crystal; space group; case; experiment; method; remark; result
Zn2Pb2BiAsSb2; P1, no. 1; -; -; r2SCAN+rVV10; -; formation enthalpy 0.03 eV per atom
LiTaS3; R3c, no. 161; -; -; r2SCAN; doubtful; static dielectric constant 74.3
LaY2AlN; P4/mmm, no. 123; -; -; HSE06; doubtful: it includes the strain energy of another functional's geometry; energy relative to the composition-weighted average of La3AlN and Y3AlN in their Pm-3m forms 38.00 meV atom⁻¹
HfZr2S6; R-3; -; -; PET-OMat-S+D3(BJ) (machine-learned potential); -; formation enthalpy -1.68 eV per atom
MgTaCu2; P4/mmm, no. 123; -; -; PBEsol; -; "density of electronic states g(E) within roughly 0.2 eV on either side of the Fermi level 0.597 states/eV per atom; avg. Fermi velocity vF 5.670 10⁵ m/s; shear modulus (VRH average) 49.93 GPa; polycrystalline Young's modulus (Hill) 131.5 GPa; second-order elastic constant C11 165.5 GPa; second-order elastic constant C12 95.29 GPa"
chalcopyrite magnesium silicon diphosphide; -; -; a = 5.721, c = 10.095 Å (diffraction), density = 2.3 g/cm³ (chalcopyrite, 298 K, X-ray); r2SCAN; -; "cell parameter a 5.713 Å; lattice parameter c 10.18 Å; density 2.285 g/cm^3; average nearest-neighbor distance 2.323 Å; Mg–neighbour distance averaged over the 4 closest atoms 2.541 Å"
BaPdAgGa; R3m, no. 160; -; -; HSE06; -; volume per atom 25.4 Å³ per atom
In3Ga4P6As; R3m; +1.5% biaxial strain in the (0001) plane; -; HSE06; -; volume per atom 23.5 Å³ per atom
NaLiO; F-43m; -; -; MACE-MPA-0+D3(BJ) (machine-learned potential); -; volume per atom 11.1 Å³ per atom
MgAu4Sn; F-43m, no. 216; -; -; SevenNet-0 (machine-learned potential); -; formation enthalpy -0.19 eV per atom
TiCu3; Pmmn; -2% uniaxial strain along [010]; -; EAM (force field); -; "energy difference ΔE with respect to the unstrained lattice 0.357 meV atom⁻¹; uniaxial stress (tension positive) -0.635 GPa"
Rb2PtTe2; Immm; -; -; PBEsol; -; volume per atom 34.2 Å³ per atom
Pt2CuAs; Fm-3m, no. 225; -; -; r2SCAN; -; "density of electronic states g(E) within roughly 0.2 eV on either side of the Fermi level 0.605 states/eV per atom; avg. Fermi velocity vF 5.367 10⁵ m/s; direction-averaged Drude plasma frequency 6.477 eV; orientation-averaged ρλ product 7.960 10⁻¹⁶ Ω m²"
La4O4TeS; Cmmm; +0.8% biaxial strain in the (100) plane; -; PBEsol; -; "energy difference ΔE with respect to the unstrained lattice 1.188 meV atom⁻¹; average of the two in-plane principal stresses (tension taken as positive) 1.149 GPa"
Li4SrAs2; R-3m, no. 166; -; -; HSE06; -; me* 0.38 m_0
RbK2InCl4; P2/m, no. 10; +0.75% biaxial strain in the (001) plane; -; LDA; -; "energy difference ΔE with respect to the unstrained lattice 0.247 meV atom⁻¹; average of the two in-plane principal stresses (tension taken as positive) 0.176 GPa"
MoWO3; R3c; -; -; HSEsol+SOC; -; computed bandgap energy 0.00 eV
TaNbAs2O10; Amm2; -; -; WC; -; volume per atom 14.9 Å³ per atom
NbCoMo4; Cmm2; +1.6% biaxial strain in the (001) plane; -; LDA; -; density of electronic states g(E) within roughly 0.2 eV on either side of the Fermi level 0.776 states/eV per atom
Au2Ag3; R-3m; -; -; HSE06; -; computed bandgap energy 0.00 eV
CaZnCN; P4/nmm, no. 129; -; -; SCAN; -; formation enthalpy -0.32 eV per atom
Sn2HfSiO6; R3; -3% biaxial strain in the (0001) plane; -; r2SCAN+rVV10; without LO-TO splitting; highest phonon wavenumber at q = 0 (without LO–TO splitting) 752 cm⁻¹
lanthanum diselenide (LaSe2); P21/c, no. 14; -; -; HSE06; -; computed minimum direct band gap 1.294 eV
BaSrBiI; R3m, no. 160; -; -; LDA; -; volume per atom 40.4 Å³ per atom